First-principles data

Li$_{2}$TlPO$_{4}$ [I$\bar{4}$2m, no. 121]; HSE06; V/N 12.6 Å3/atom
In$_{2}$Al$_{2}$PBi$_{3}$ [P3m1, no. 156]; PBEsol; V/N 31.6 Å3/atom
Mg$_{2}$GeSiSb$_{4}$ [I$\bar{4}$, no. 82]; PBEsol; V/N 30.5 Å3/atom
HgZn$_{3}$STe$_{3}$ [P3m1, no. 156], biaxially strained by +2.4% in the (10$\bar{1}$0) plane; revPBE0; V/N 29.6 Å3/atom
scandium cadmium carbide Sc$_{2}$Cd$_{2}$C [R$\bar{3}$m, no. 166]; PBEsol; V/N 18.4 Å3/atom
Ga$_{2}$Al$_{2}$N$_{3}$As [Cm, no. 8]; PBEsol; V/N 13.5 Å3/atom
half-Heusler TaPtGa, -2% axial strain in the [110] direction; r²SCAN; V/N 18.1 Å3/atom
BiSb$_{3}$O$_{8}$ [C2, no. 5]; PBEsol; V/N 12.9 Å3/atom
Ga$_{4}$N$_{2}$PSb [Cm, no. 8]; r²SCAN; V/N 18.9 Å3/atom
palladium fluoride PdF$_{4}$ [Fdd2, no. 43], biaxially strained by +2.4% in the (001) plane; optB88-vdW; V/N 12.9 Å3/atom; vs observed: unstrained PdF4 (Fdd2): volume 12.57 Å³/atom (diffraction)
cesium iodide CsI [P6$_{3}$/mmc, no. 194]; r²SCAN; V/N 73.8 Å3/atom; vs observed: CsI (Pm-3m): volume 47.62 Å³/atom (diffraction)
NbRu6Si4W [I4/mmm]; PBEsol; V/N 13.1 Å3/atom
PtGeSi [P4/nmm, no. 129]; r²SCAN; V/N 17.1 Å3/atom
BaZn$_{4}$GeSi$_{2}$ [P4/mmm, no. 123]; PET-OMat-S (machine-learned potential); V/N 20.0 Å3/atom
Ag$_{2}$CdSnSe$_{2}$Te$_{2}$ [Fmm2, no. 42]; r²SCAN; V/N 30.9 Å3/atom
Zr2CoAs4 [P-4m2]; r²SCAN; V/N 17.9 Å3/atom
AlNaO4Sn [I-4]; PBEsol; V/N 15.6 Å3/atom
gallium aluminum arsenide GaAl$_{2}$As$_{3}$ [Imm2, no. 44]; HSE06; V/N 22.9 Å3/atom
Nb-Mo-Pt-Cu compound NbMo$_{4}$Pt$_{2}$Cu [P$\bar{4}$m2, no. 115]; PBEsol; V/N 15.1 Å3/atom
Ag3Zn2Al [Cmmm]; PBEsol; V/N 15.4 Å3/atom
AlB$_{2}$N$_{3}$ [Cm, no. 8], -1% axial strain in the [100] direction; SCAN+rVV10; V/N 8.5 Å3/atom
Ti-Zr-Zn compound Ti$_{2}$ZrZn [P4mm, no. 99]; MACE-MPA-0 (machine-learned potential); V/N 17.9 Å3/atom
Sr$_{4}$SbBiO [I4mm, no. 107]; AM05; V/N 30.9 Å3/atom
yttrium aluminum gallium selenide Y$_{6}$AlGaSe$_{4}$ [C2/m, no. 12]; SCAN+rVV10; V/N 24.5 Å3/atom